First-principles data

1T-HfS₂ (P-3m1), uniaxial strain ε = +2% along [11-20] / HSE06@PBE / theoretical band gap 1.76 eV [experiment: unstrained HfS2 (1T layered, P-3m1): band gap = 2.0 eV]
orthorhombic CuAlSSe (Pmm2) / PBEsol / theoretical smallest direct gap 1.031 eV
hexagonal NbMoCo₆ (P-6m2), uniaxial strain ε = -1.5% along [0001] / PBE (remark: doubtful) / net moment 0.25 μB per atom
monoclinic MgBeSe₄ (P2₁/c) / PET-OMAD-S (machine-learned potential) / energy of formation -0.58 eV per atom
orthorhombic ZrVH₃ (Cmcm) / optB88-vdW / density of states within about 0.2 eV of the Fermi level 0.542 states/eV per atom / spin polarisation near the Fermi level 22.64 % / largest spin moment on one atom 0.493 μB
monoclinic W₃MoIr₂Cu₂ (Pm), biaxially strained by +3% in the (010) plane / r2SCAN / volume 15.0 Å³ per atom
rhombohedral AgBiF₄ (R-3m) / PBE+D3 / mean electron mass 0.77 electron masses
tetragonal YInN₂ (P4/mmm) / r2SCAN / volume 13.8 Å³ per atom
cubic Ba₂ZrTiO₆ (Fm-3m), biaxially strained by +0.5% in the (001) plane / PBEsol / volume 13.6 Å³ per atom
tetragonal HgGe₄S₅ (I4/mmm) / PBEsol / volume 19.4 Å³ per atom
orthorhombic Ti₂NbVO₈ (Pmmm) / PBEsol / lattice constant a 2.945 Å / lattice constant b 6.533 Å / lattice constant c 6.599 Å / density 4.807 g/cm³ / mean distance to the nearest neighbour 1.961 Å
monoclinic ordered Hf₀.₅Zr₀.₅N (C2/m), under +1.2% shear between [100] and [010] / PET-OMat-S (machine-learned potential) / energy relative to the unstrained cell 0.650 meV/atom / shear stress 1.452 GPa
Se (Pbam) / PBE+D3 / density of states within about 0.2 eV of the Fermi level 0.508 states/eV per atom / energy relative to the P3221 structure 126.0 meV/atom
FeAl (Pm-3m), -1% uniaxial strain along [001] / PBEsol (remark: without LO-TO splitting) / top optical phonon 363 cm⁻¹
tetragonal NaGaTe₂ (I4/mcm) / PBEsol (remark: doubtful: the gap is so narrow that the bands may be crossed or inverted) / theoretical smallest direct gap 0.218 eV
orthorhombic Co₃Ni₂Si₁₀ (Immm) / r2SCAN / longest distance from Ni to its first shell of neighbours 2.357 Å
CdHgZn2Se4 (P3m1), +2% biaxial strain in the (0001) plane / PBEsol (remark: doubtful: the gap is so narrow that the bands may be crossed or inverted) / theoretical band gap 0.12 eV
rhombohedral MnInO₃ (R3m) / CHGNet 0.3.0 (machine-learned potential) (remark: not the ground state) / lowest optical phonon at the zone centre (negative if imaginary) 124.5 cm⁻¹
L12 Pt₃Sn (Pm-3m) / PBEsol / theoretical band gap 0.00 eV
MnO2 (P42nm), +2% biaxial strain in the (001) plane, other dimensions held / PBE / net moment 0.00 μB per atom
rhombohedral MgNiFe₄O₈ (R3m), biaxially strained by -2.4% in the (0001) plane / MACE-MPA-0 (machine-learned potential) (remark: not the ground state) / energy relative to the unstrained cell 12.20 meV/atom / mean in-plane stress, positive in tension -7.228 GPa
Ge (Ia-3), -1.5% biaxial strain in the (110) plane / PBE / density of states within about 0.2 eV of the Fermi level 0.204 states/eV per atom / energy relative to the unstrained cell 3.862 meV/atom / mean in-plane stress, positive in tension -1.842 GPa
Mg2Cd3STe4 (Cm), -2.4% uniaxial strain along [010] / PBE / lattice constant a 15.10 Å / lattice constant b 4.430 Å / lattice constant c 11.19 Å / density 4.714 g/cm³ / mean distance to the nearest neighbour 2.710 Å / shortest distance from Cd to its first shell of neighbours 2.602 Å
wurtzite BN / PW91 (remark: without LO-TO splitting) / top optical phonon 1122 cm⁻¹ [experiment: BN (hexagonal, AA' stacking, P63/mmc): highest zone-centre phonon = 1366 cm⁻¹ (Raman spectroscopy)]
trigonal ordered Ge₀.₅Si₀.₅C (P3m1), P3m1 chemical order, 38% hetero-pairs / PBEsol / energy of formation 0.08 eV per atom
hcp Pt (P63/mmc), +4.5% biaxial strain in the (0001) plane / PBE / volume 16.2 Å³ per atom [experiment: unstrained Pt (Fm-3m): volume = 15.08 Å³/atom (diffraction)]
triclinic ordered Sn₀.₅Si₀.₅C₄ (P1) / GFN1-xTB (tight binding) / volume 7.9 Å³ per atom
tetragonal InAl₂PAs₂ (I-4m2), under an applied pressure of 2 GPa / PW91 / theoretical smallest direct gap 1.186 eV
ScBiFe2O6 (R3), +1.5% biaxial strain in the (0001) plane / PBEsol / volume 11.1 Å³ per atom
trigonal TiO₂ (P3₂21), lattice parameters set to SnO₂ values / LDA+U (remark: doubtful) / hole mass (harmonic mean over directions) 2.165 m_e [experiment: unstrained TiO2 (anatase, I41/amd): hole mass = 0.8 m_e]
anti-ReO3 Cu₃N, uniaxial strain ε = -3.6% along [001] / AM05 / volume 13.3 Å³ per atom [experiment: unstrained Cu3N (Pm-3m): volume = 13.87 Å³/atom (diffraction)]
rhombohedral Li₂BiNbO₆ (R-3) / PBEsol / mean electron mass 0.73 electron masses